Computed values

the Sr3Au4Ge4 (1 1 4) surface (Immm, orthorhombic) was studied in RPBE, where its E_ads of OH (RPBE) equals -0.80 eV, its E_ads of CO (RPBE) equals -0.24 eV and its difference in adsorption energies ΔΔE_ads(OH − CO) at the RPBE level equals -0.57 eV.
Within r²SCAN+rVV10, Y6Cu2Ag (P-62m, hexagonal) is found to have a cell volume per atom of 25.5 Å^3/atom.
Interstitial Cl in ordered In0.5Ga1.5O3 (P-1, triclinic) was studied in r²SCAN, against HSE06's band edges, where its depth of the donor charge transition level from the CBM equals 1.28 eV, its acceptor level position above Ev equals 2.48 eV and its depth ΔE of the deepest defect level from the closer of Ec and Ev equals 1.28 eV.
A neutral missing O atom in AgZn2O(BO3) (P1, triclinic) (O-rich) was studied in r²SCAN+rVV10, where its defect formation enthalpy ΔHf equals 2.36 eV.
Y8C3O2 (C2/m, monoclinic) was studied in r2SCAN, where its net magnetization equals 0.00 μB per atom.
Within r²SCAN+U+rVV10, the gadolinium molybdate (0 1 0) surface (C2/c, monoclinic) (remark: about 0.6 eV more on a face of like energy) is found to have a depth of the conduction band minimum below the vacuum level in semilocal DFT of 4.32 eV and a semi-local DFT ionization potential (IP) of 7.98 eV.
rubidium tetraselenotungstate (Pnma, orthorhombic) was studied in r²SCAN+rVV10, where its incompressibility equals 18 GPa.
Within the Hubbard-I limit (on PBEsol, with multiplets scaled to measurement), Sm2MgPdO6 (P21/c, monoclinic) is found to have a valence of the f ion in the Hubbard-I limit of 3 and a VB → f electron transfer energy in the Hubbard-I limit of 4.0 eV.
Within r2SCAN, the (211) surface of Zr2TcRu (Fm-3m) is found to have a surface energy per unit area of 2.58 J/m^2.
Within HSE06, KLuZnSe3 (Cmcm, orthorhombic) is found to have a theoretical Eg of 3.13 eV.
SrCa3O4 (Pm-3m) was studied in r²SCAN+rVV10, where its cell volume per atom equals 14.6 Å^3/atom.
Within r2SCAN, Ta2Nb3C4 (C2/m, monoclinic) is found to have a theoretical density of 10.37 g/cm3, an energy relative to competing phases of 35 meV/atom, an E_coh of 7.97 eV per atom and a Fermi-level density of states of 0.28 per eV per atom.
The (11-20) surface of ScIr3B2 (P6/mmm) was studied in r2SCAN, where its work function Φ equals 4.68 eV.
Within r2SCAN, PrCu2Al (Cmcm, orthorhombic) is found to have a cell volume per atom of 19.3 Å^3/atom.
Within HSE06, Cu2Cd3Cl8 (C2/m, monoclinic) is found to have a theoretical Eg of 3.22 eV.
Within r²SCAN+rVV10, Hf2Bi (C2/m) is found to have a cell volume per atom of 23.2 Å^3/atom.
Interstitial Cl in Sr3Ga4O9 (P-1) was studied in r²SCAN, against HSE06's band edges, where its acceptor level position above Ev equals 1.74 eV and its depth ΔE of the deepest defect level from the closer of Ec and Ev equals 1.74 eV.
TiTaC (Pnma, orthorhombic) was studied in r2SCAN, where its formation enthalpy equals -0.72 eV per atom.
Within HSE06, Ba8La15RhO32 (R-3m, rhombohedral) is found to have a formation enthalpy of -3.12 eV per atom.
Within r²SCAN+rVV10, the Sc2Te (2 0 3) surface (C2/m, monoclinic) is found to have a surface energy per unit area of 0.95 J/m^2.
the NaMg4P3 (0 0 1) surface (P4/mmm, tetragonal) (against: water) was studied in r²SCAN+rVV10 (remark: the crystal distorts in a learned potential), where its semi-local DFT ionization potential (IP) equals 3.95 eV and its depth of the conduction band minimum below the vacuum level in semilocal DFT equals 2.82 eV.
The (110) surface of zinc-blende CdTe (F-43m) was studied in r2SCAN, where its surface energy per unit area equals 0.27 J/m^2.
chalcopyrite-type LiPN2 was studied in HSE06, where its theoretical Eg (direct) equals 6.02 eV.
Within r2SCAN, germanium(II) fluoride (P212121, orthorhombic) (no spin) is found to have a cell volume per atom of 16.3 Å^3/atom. Experimentally, GeF2 (P212121) has a volume of 16.73 Å³/atom (diffraction).